DFT results

Calculations on Ba2SrB2O6 (C2/m, No. 12) with WC (remark: doubtful: it includes the strain energy of another functional's geometry) yield a formation energy of -2.87 eV/atom.
With DFT-PBEsol, we obtain for NiWO4 (C2/m, No. 12) a formation energy of -1.70 eV/atom. As measured, NiWO4 (P2/c) has a formation enthalpy of -1127 kJ/mol.
Calculations on Pb5STe3Se (Imm2, No. 44) with DFT-PBEsol yield a formation energy of -0.41 eV/atom.
Calculations on TiNi3Al4 (I4/mmm) with SevenNet-0 (machine-learned potential) yield a formation energy of -0.58 eV/atom.
Calculations on Sn3Si3Ge8 (Cm, No. 8) with TM (remark: doubtful: it includes the strain energy of another functional's geometry) yield a formation energy of 0.05 eV/atom.
Calculations on Cs2SrZn2Se4 (C2/m, No. 12) with WC (remark: doubtful: it includes the strain energy of another functional's geometry) yield a formation energy of -1.30 eV/atom.
With DFT-r2SCAN, we obtain for Ga4Si2TeSe (I-4, No. 82) a formation energy of -0.24 eV/atom.
With DFT-PBEsol, we obtain for CoPS (P2_1/c, No. 14) a formation energy of -0.72 eV/atom.
Calculations on CaZnSO (Pmm2, No. 25) with r2SCAN+rVV10 (remark: doubtful: it includes the strain energy of another functional's geometry) yield a formation energy of -1.77 eV/atom.
With PET-OMAD-S (machine-learned potential), we obtain for SrCaMgP2 (Cmc21) a formation energy of -1.09 eV/atom.
With vdW-DF3-opt1, we obtain for V2RhPd2 (I4/mmm) a formation energy of -0.33 eV/atom.
With MACE-MPA-0 (machine-learned potential), we obtain for Hf3TiPt6 (Amm2) a formation energy of -1.07 eV/atom.
Calculations on AgSn5 (Cmmm, No. 65) with GAM (remark: doubtful: it includes the strain energy of another functional's geometry) yield a formation energy of -0.01 eV/atom.
Calculations on Ta2W2Se7Te (Pm, No. 6) with rVV10 yield a formation energy of -0.52 eV/atom.
Calculations on RbCdSbBr2Cl4 (C2, No. 5) with rSCAN (remark: doubtful: it includes the strain energy of another functional's geometry) yield a formation energy of -1.33 eV/atom.
With DFT-PBEsol, we obtain for Ta3VN4 (P-6m2, No. 187) a formation energy of -1.30 eV/atom.
With DFT-HSE06, we obtain for VPd2NiGe2 (P-4m2, No. 115) (remark: doubtful: it includes the strain energy of another functional's geometry) a formation energy of -0.43 eV/atom.
Calculations on Cs2CeI5Br (Cm, No. 8) with DFT-HSE06 yield a formation energy of -1.68 eV/atom.
Calculations on a two-dimensional (2D) nanosheet of Hf2VS6 (R-3, No. 148) (1-layer) with r2SCAN+rVV10 (remark: doubtful: it includes the strain energy of another functional's geometry) yield a formation energy of -1.50 eV/atom.
Calculations on MgZnPb6S6Se2 (Imm2, No. 44) with DFT-PBEsol yield a formation energy of -0.59 eV/atom.
With r2SCAN+SOC, we obtain for Sr3Mg3In8 (Immm, No. 71) (remark: doubtful: it includes the strain energy of another functional's geometry) a formation energy of -0.44 eV/atom.
With DFT (LDA), we obtain for VMo (Fd-3m, No. 227) (remark: doubtful: it includes the strain energy of another functional's geometry) a formation energy of -0.09 eV/atom.
Calculations on chalcopyrite-ordered Ga2AsSb with MACE-MPA-0 (machine-learned potential) yield a formation energy of -0.24 eV/atom.
Calculations on Co3Cu2Al8 (Cmmm, No. 65) with DFT-r2SCAN yield a formation energy of -0.33 eV/atom.